Simulation summary

formula & space group & system & functional & remark & result & observed \\
\hline
SrNiMnGe₂ & I4̄m2 & -0.5% biaxial strain in the (110) plane & GGA-PBEsol & - & calculated bandgap 0.00 eV & - \\
ordered MoSSe₀.₅Te₀.₅ & - & 2D slab, +0.8% biaxial strain in its plane & r²SCAN & - & hole effective mass (harmonic mean over directions) 4.388 m₀; energy relative to the unstrained structure 1.567 meV per atom; mean normal membrane stress (tension positive) 1.119 N/m & - \\
PbSnMgTe₃ & C2/c & C2 order with 71% unlike pairs & M11 & doubtful: a label or description may not fit the structure that was computed & median optical excitation energy 6.795 eV & - \\
SrGeSe₂ & Pmc2₁ & - & PET-OMat-S (machine-learned potential) & - & Debye temperature from elastic constants 227.1 K & - \\
Rb2TiWN4 & I-4 & -1% biaxial strain in the (001) plane & HSE & - & average volume per atom 18.5 A^3/atom & - \\
NiPt & Pmma & at 6 GPa & MS1 & - & magnetic moment per atom 0.69 Bohr magnetons per atom & NiPt (disordered, Fm-3m) at ambient pressure: saturation moment per atom 0.25 μB (disordered, vibrating sample magnetometer) \\
VCo₇ & P6̄m2 & - & SevenNet-l3i5 (machine-learned potential) & - & average volume per atom 10.8 A^3/atom & - \\
MnCo₃Pd & Imm2 & -3.6% biaxial strain in the (010) plane, other dimensions held & r²SCAN & - & density of states N(E) averaged over approximately E_F ± 0.2 eV 0.800 states/eV per atom; spin polarization ratio near the Fermi energy -42.20 %; largest on-site spin moment 3.021 μB & - \\
ordered Sn₀.₅Ge₀.₅Se & R3̄m & +3% uniaxial strain along [11-20] & PET-OMat-S (machine-learned potential) & - & average volume per atom 25.4 A^3/atom & - \\
AgInSe₂ & P4₂/m & -1% uniaxial strain along [100] & GGA-PBEsol & doubtful & hole effective mass (harmonic mean over directions) 0.750 m₀ & - \\
Mo₂FeB₂ & P4/mbm & +0.8% biaxial strain in the (110) plane & r²SCAN & - & a 5.782 Å; length of lattice vector c 3.168 Å; ρ_calc 8.446 g cm⁻³; average distance from each atom to its closest neighbor 2.131 Å; shortest center-to-vertex distance in the Mo coordination polyhedron 2.328 Å; distance from Mo to its farthest first-shell neighbor 2.344 Å & unstrained Mo2FeB2 (P4/mbm): a = 5.782, c = 3.148 Å (powder), density 8.441 g/cm³ \\
AuS & P21/c & - & r²SCAN & - & average volume per atom 20.8 A^3/atom & - \\
ZnGeP₂ & Pmn2₁ & - & EV93 & - & lowest photon energy hν with α ≥ 10 μm⁻¹ 1.938 eV; reflectance (589 nm) 37.02 %; 589 nm refractive index 4.006; k (589 nm) 0.619; 193 nm refractive index 1.573; k (193 nm) 2.603 & ZnGeP2 (I-42d): refractive index 3.14 (at 2300 nm) \\
ordered AgTa₀.₅Nb₀.₅O₃ & R3 & - & DFT-LDA & - & calculated direct band gap 1.958 eV & - \\
NaIn3Sb2Te2 & P-4m2 & on the lattice of AgIn3Sb2Te2 & HSE & - & calculated bandgap 1.11 eV & - \\
CBrN & I4mm & - & HSE06+D3(BJ) & - & m_e* 0.70 m₀ & - \\